DFT results

At the PET-OMat-S+D3(BJ) (machine-learned potential) level, MgY2Se4 (I-4) shows a mean atomic volume of 31.4 Å³/atom.
At the MACE-MPA-0 (machine-learned potential) level, Ni6ZnGe (P-6m2) shows a mean atomic volume of 11.4 Å³/atom.
At the PBEsol level, Hf6NO (R-3) (at p = 1.5 GPa) shows a mean atomic volume of 16.7 Å³/atom.
At the HSE06+D3 level, Mg2CdSn3O6 (Cm) shows a mean atomic volume of 17.2 Å³/atom.
When unstrained MoN (P63mc) is measured, the volume is 10.01 Å³/atom (diffraction). At the HSE06 level, MoN (molybdenum mononitride) (P63/mmc) (+2.4% strain applied along the [1-100] axis) shows a mean atomic volume of 9.9 Å³/atom.
According to PET-OMat-S (machine-learned potential), TaMnPtRh (I-4m2) has a mean atomic volume of 15.0 Å³/atom.
At the LDA level, Ta2TiMoSi4 (Pmm2) shows a mean atomic volume of 14.8 Å³/atom.
According to PBEsol, Pd8Se7S (P1) (at p = 4.5 GPa) has a mean atomic volume of 18.5 Å³/atom.
In the lab, Hg7O3Cl2 (Pbcm) shows a volume of 22.02 Å³/atom (diffraction). At the LDA level, Hg7O3Cl2 (Pbcm) (remark: doubtful: it relaxed to a cell whose proportions differ from the given one's by over 8%) shows a mean atomic volume of 21.0 Å³/atom.
As measured, C6H8N8O8 (C2/m) at ambient pressure has a volume of 9.69 Å³/atom (294 K, diffraction). At the rVV10 level, C6H8N8O8 (C2/m) (at p = 3 GPa) shows a mean atomic volume of 8.6 Å³/atom.
At the SevenNet-l3i5 (machine-learned potential) level, ZrTiPd2Cu2Al2 (P-4m2) (+0.75% strain applied along the [001] axis) shows a mean atomic volume of 15.3 Å³/atom.
According to HSE06, KVCl6 (F-43m) has a mean atomic volume of 30.2 Å³/atom.
At the HSE06 level, Au7Ag (Fm-3m) shows a mean atomic volume of 17.6 Å³/atom.
According to PBEsol, LiAlSiS4 (I-4) has a mean atomic volume of 21.0 Å³/atom.
According to PBEsol, Y3ZnGa2 (I4/mmm) (I4/mmm ordering, 56% unlike pairs) has a mean atomic volume of 21.8 Å³/atom.
According to EAM (force field), Pt5Ni3 (Cmmm) has a mean atomic volume of 13.3 Å³/atom.
In the lab, UIr2Si2 (P4/nmm) shows a volume of 16.25 Å³/atom (diffraction). At the PBEsol level, UIr2Si2 (P4/nmm) (remark: not the ground state) shows a mean atomic volume of 16.1 Å³/atom.
According to PBEsol, TlPbBr3 (Pm-3m) has a mean atomic volume of 39.0 Å³/atom.
At the HSE06 level, AgCu3Sn3 (I4mm) shows a mean atomic volume of 19.0 Å³/atom.
According to PBEsol, Na3Al3Ga2N6 (P-6) has a mean atomic volume of 12.2 Å³/atom.
At the AM05 level, RbNbP2O8 (C2/m) shows a mean atomic volume of 16.2 Å³/atom.
Experimentally, BaPbO3 (C2/m) has a volume of 15.47 Å³/atom (diffraction). At the r2SCAN level, cubic perovskite barium lead oxide shows a mean atomic volume of 15.9 Å³/atom.
At the HSE06 level, ScAu2Zn (Fm-3m) shows a mean atomic volume of 17.6 Å³/atom.
According to LAK, Sr2Pt4Si3 (I-4m2) ((100) biaxial strain, ε = -3%) has a mean atomic volume of 19.6 Å³/atom.
According to PBEsol, Al7P6Sb (Cm) (-0.75% strain applied along the [010] axis) has a mean atomic volume of 21.5 Å³/atom.
According to SevenNet-0 (machine-learned potential), HfSnO4 (Pnc2) has a mean atomic volume of 12.4 Å³/atom.
At the r²SCAN+rVV10 level, GeIn4STe6 (P-3m1) shows a mean atomic volume of 29.5 Å³/atom.
At the HSE06 level, Sc3CoGaAl2SnGe (Ima2) shows a mean atomic volume of 17.8 Å³/atom.
In the lab, unstrained RhIn (Pm-3m) shows a volume of 16.32 Å³/atom (diffraction). At the SevenNet-l3i5 (machine-learned potential) level, CsCl-type RhIn (+1.5% strain applied along the [111] axis) shows a mean atomic volume of 17.1 Å³/atom.
At the PET-OMat-S (machine-learned potential) level, Ni12In2AlGa (I4/mmm) ((001) biaxial strain, ε = -2.4%) shows a mean atomic volume of 12.0 Å³/atom.
At the SevenNet-l3i5 (machine-learned potential) level, Zr4GaPbC2 (P-6m2) shows a mean atomic volume of 18.0 Å³/atom.
According to r2SCAN, InPF6 (R-3) has a mean atomic volume of 14.1 Å³/atom.